When Li$_{2}$SeBr$_{6}$ (space group P4$_{2}$/mnm, No. 136) is calculated with HSEsol, the cell volume per atom is 25.6 Å³ per atom.

When B4AsP3 (space group P63mc) is calculated with r²SCAN+rVV10, the cell volume per atom is 12.1 Å³ per atom.

We ran r²SCAN+rVV10 on CaCdSe$_{2}$ (space group P3m1, No. 156) and found that its cell volume per atom is 27.6 Å³ per atom.

We ran r²SCAN+rVV10 on Be$_{2}$(NH$_{3}$)Te$_{2}$ (space group Cmc2$_{1}$, No. 36) and found that its cell volume per atom is 14.9 Å³ per atom.

When Tl$_{2}$Cd$_{7}$Te$_{10}$ (space group C2, No. 5) is calculated with r²SCAN+rVV10, the cell volume per atom is 35.2 Å³ per atom.

When MnSc$_{14}$HfO$_{24}$ (space group P$\bar{1}$, No. 2) is calculated with DFT-r2SCAN, the cell volume per atom is 12.0 Å³ per atom.

We ran r²SCAN+rVV10 on AsTe$_{2}$ (space group C2/m, No. 12) and found that its cell volume per atom is 31.3 Å³ per atom.

When Ti$_{3}$Au$_{2}$C$_{2}$Sb (space group R3m, No. 160) is calculated with DFT-r2SCAN, the cell volume per atom is 15.0 Å³ per atom.

When Co$_{2}$MnN$_{3}$ (space group Imm2, No. 44) is calculated with DFT-r2SCAN, the cell volume per atom is 10.0 Å³ per atom.

We ran r²SCAN+rVV10 on ordered Sn$_{0.75}$Ge$_{0.25}$Se (space group Pm, No. 6) and found that its cell volume per atom is 26.4 Å³ per atom.

We ran r²SCAN+rVV10 on Zn4Sb5I (space group I-4) and found that its cell volume per atom is 30.0 Å³ per atom.

We ran DFT-r2SCAN on CsSc$_{2}$Zr$_{14}$Ga$_{4}$Si$_{10}$Sb$_{2}$ (space group Cmmm, No. 65) and found that its cell volume per atom is 19.8 Å³ per atom.

When CsAg$_{2}$PaTe$_{2}$S$_{2}$ (space group C2/m, No. 12) is calculated with r²SCANh, the cell volume per atom is 31.4 Å³ per atom.

When Sc13Hf15N29 (space group P1) is calculated with r²SCAN+rVV10, the cell volume per atom is 11.5 Å³ per atom.

When AuGe7V16O48 (space group P1) is calculated with DFT-HSE06, the cell volume per atom is 10.2 Å³ per atom.

Experimentally, CdS (F-43m) has a volume of 24.81 Å³/atom (diffraction). When CdS (space group C2/m, No. 12) is calculated with r²SCAN+rVV10, the cell volume per atom is 25.8 Å³ per atom.

We ran r²SCAN+rVV10 on Ba2AgAsSe (space group P63/mmc) and found that its cell volume per atom is 30.7 Å³ per atom.

When RbHfReN$_{4}$ (space group R$\bar{3}$m, No. 166) is calculated with r²SCAN+rVV10, the cell volume per atom is 20.7 Å³ per atom.

We ran r²SCAN+rVV10 on ordered inverse spinel Zn$_{2}$SnO$_{4}$ (space group P4$_{1}$22, No. 91) and found that its cell volume per atom is 11.5 Å³ per atom.

When CaLa5Si12ON21 (space group Cm) is calculated with DFT-HSE06, the cell volume per atom is 12.4 Å³ per atom.

We ran DFT-r2SCAN on TiNb$_{3}$Se$_{2}$ (space group C2/m, No. 12) and found that its cell volume per atom is 18.5 Å³ per atom.

We ran DFT-r2SCAN on K$_{2}$Th$_{2}$O$_{5}$ (space group C2/m, No. 12) and found that its cell volume per atom is 20.9 Å³ per atom.

We ran DFT-r2SCAN on TaBC (space group Cmcm, No. 63) and found that its cell volume per atom is 9.3 Å³ per atom.

We ran HSE06+D3 on Ba(PF$_{6}$)$_{2}$ (space group P$\bar{4}$2$_{1}$m, No. 113) and found that its cell volume per atom is 14.6 Å³ per atom.